At the DFT (LDA) level, Ga substituting for Zn in Mg3Pt3Zn2 (space group P63/mcm) (1 in 8) (remark: doubtful: it includes the strain energy of another functional's geometry) shows a substitution energy of -0.2 eV.
At the DFT-r2SCAN level, the (10-10) surface of Mg3Ir2RhIn3 (space group P-62m) (13.2 Å film) shows a work function Φ of 4.1 eV.
At the PET-MAD-S 1.6 (machine-learned potential) level, Ti3Zn2N (space group P4132) (remark: without LO-TO splitting) shows a highest phonon wavenumber at q = 0 (without LO–TO splitting) of 539 cm⁻¹.
According to DFT-HSE06, the (100) surface of Mg2Cd3S3Se2 (space group Imm2) (4.2 Å film) has a specific surface energy of 0.4 J/m2.
According to DFT-r2SCAN, nitrogen at the oxygen position (site 2 of 2) in CoCa5O6 (space group C2/m) (site fraction 1/18) has a lattice constant a of 5.773 Å, a lattice parameter b of 10.02 Å, a unit-cell parameter c of 5.758 Å, an average of the 6 shortest interatomic distances from the doping site of 2.356 Å and a lattice volume change on a per-atom basis of 0.686 %.
At the DFT-PBEsol level, a (100) slab of Ge2C (space group I-4m2) (film 5.2 angstroms in thickness) shows a near-Fermi-level density of states (DOS, window half-width ≈ 0.2 eV) of 0.524 states/eV per atom.
At the DFT-r2SCAN level, a (101) slab of Ir4Sc5Mg (space group P4/mmm) (film 12.3 angstroms in thickness) shows a work function Φ of 3.7 eV.
At the DFT-r2SCAN level, a neutral missing magnesium atom in ordered Ba2.5Sr2.5Mg (space group C2/m) (36-atom simulation cell, with respect to the elemental phases) shows an E_form of 0.6 eV.
According to DFT (LDA), a neutral interstitial hydrogen atom in NiPtBa2 (space group R3m) (28-atom supercell) has a near-Fermi-level density of states (DOS, window half-width ≈ 0.4 eV) of 0.819 states/eV per atom, a net μ_spin per cell of 0.001 μB and a maximum spin magnetic moment on a single atom of 0.001 μB.
At the DFT-PBEsol level, Al4Pt2TaTi (space group Pmm2) shows a near-Fermi-level density of states (DOS, window half-width ≈ 0.4 eV) of 0.677 states/eV per atom.
At the DFT-PBEsol level, vanadium at the niobium position (site 1 of 3) in Nb3Ta5C2N2 (space group P3m1) (site fraction 1/12) shows a near-Fermi-level density of states (DOS, window half-width ≈ 0.4 eV) of 0.379 states/eV per atom.
At the DFT-r2SCAN level, neutral antisite tin on the hafnium sublattice (site 2 of 3) in Hf5C3Sn2 (space group P-1) (30-atom simulation cell, with respect to the elemental phases) shows an E_form of 4.7 eV.
At the DFT-r2SCAN level, C substituting for P (6-fold site) in TiCo6P4 (space group P-6m2) (1 in 12) shows a near-Fermi-level density of states (DOS, window half-width ≈ 0.4 eV) of 0.724 states/eV per atom.
At the DFT-r2SCAN level, a neutral Cu-on-P antisite (10-fold site) in Cs3RbCu2P2 (space group Pm) (32-atom cell) shows an average outward breathing displacement of the defect's nearest neighbours of -0.002 Å and a largest host-atom relaxation distance of 0.520 Å.
At the rev-vdW-DF2 level, Nb substituting for Al (site 3 of 3) in Al4CO4 (space group Cmc21) (12.5% Nb) shows a theoretical maximum bandgap in the neighbourhood of the Fermi energy of 2.043 eV and a theoretical ε(lowest unoccupied) − ε(highest occupied) of 0.347 eV.
At the HSEsol level, V2WO6 (space group P42/mnm) shows a net μ_spin per cell of 8 μB and a maximum spin magnetic moment on a single atom of 1.620 μB. In experiments on it, the ordered moment is 0.9 μB (for V, neutron powder diffraction).
According to DFT-r2SCAN, a (010) slab of Mn3NaO6 (space group C2/m) (film 8.4 angstroms in thickness) has a mean nearest-neighbour (NN) spacing of 1.923 Å, a slab thickness between the outermost nuclei of 6.991 Å and a smallest interatomic separation of 1.823 Å.
According to DFT-r2SCAN, a 2D sheet of Bi3SbGa2Te9 (space group Cm) (1 monolayer) (remark: doubtful: it includes the strain energy of another functional's geometry) has an E_f of -0.2 eV per atom.
At the DFT-PBEsol level, Sr4CaCdN2Bi2 (space group P4/mmm) shows a single-crystal elastic constant C44 of 43.80 GPa, a νH of 0.199, a longitudinal sound velocity vl (polycrystalline) of 4.136 km s⁻¹, a vt (polycrystal) of 2.535 km s⁻¹ and a θD from the mean sound velocity of 283.3 K.
At the DFT-r2SCAN level, the (11-20) surface of Ru2Ni2Cu3 (space group R3m) (3.9 Å film) shows a near-Fermi-level density of states (DOS, window half-width ≈ 0.2 eV) of 0.725 states/eV per atom and a spin polarization near the Fermi level of -18.58 %.
At the DFT-PBEsol level, a (100) slab of CuAuYSi2 (space group I-4m2) (film 10.1 angstroms in thickness) shows a work function Φ of 4.3 eV.
According to DFT-HSE06, a (11-20) slab of Rh4Zr3Mg (space group R-3m) (film 11.4 angstroms in thickness) has a work function Φ of 4.1 eV.
According to DFT-HSE06, gallium at the aluminum position in BiAl2SbO8 (space group Cmmm) (site fraction 1/4) has a theoretical ε(lowest unoccupied) − ε(highest occupied) of 1.984 eV.
According to sX-LDA, a (100) slab of HfCu2BaSe4 (space group I222) (film 12.6 angstroms in thickness) has a valence band maximum below the vacuum level of 6.2 eV.